formula; space group; functional; remark; result; expt.
Cd₂Zn₃SSe₄; R3m, rhombohedral; PET-OMat-S (machine-learned potential); -; "lowest optical phonon frequency at Γ (imaginary shown as negative) 29.20 cm-1; average lattice thermal conductivity at 300 K 6.050 W/m-K; in-plane (⊥ c) lattice thermal conductivity at 300 K 6.715 W/m-K; isotopically pure lattice thermal conductivity κ_pure at 300 K, averaged over x, y and z 6.240 W/m-K"; -
NaNCO; R3m, rhombohedral; vdW-DF2; -; E_form -1.20 eV/atom; formation enthalpy -405 kJ/mol, or -1.05 eV/atom (298.15 K, critically evaluated thermochemical data)
B₄AsP₃; P4̄3m, cubic; MS1; -; V/N 12.2 A^3/atom; -
Ta₂NbWS₆; R3, rhombohedral; DFT-PBEsol; -; "theoretical density 8.051 g/cm3; mean nearest-neighbor separation 2.420 Å; lattice parameter a 5.679 Å; unit-cell parameter c 18.41 Å; average distance from the S site to its 4 nearest neighbors 2.448 Å"; -
Sr₃Sc₂Au₂O₅Se₂; I4/mmm, tetragonal; DFT-PBEsol; -; harmonic mean of the directional hole effective masses 0.585 mₑ; -
CsRb₃Tl₂In₂Te₄; Pm, monoclinic; DFT-PBEsol; -; lowest optical phonon frequency at Γ (imaginary shown as negative) 20.88 cm-1; -
W₂NbC₂Si; Amm2, orthorhombic; HSEsol+SOC; -; calculated band gap 0.00 eV; -
Tl₂VF₆; Fm3̄m, cubic; optB88-vdW; doubtful: the average over energy may be far from the value at the Fermi level itself, and can even change the other way; average DOS within approximately ±0.2 eV of the Fermi level 0.874 states/eV per atom; -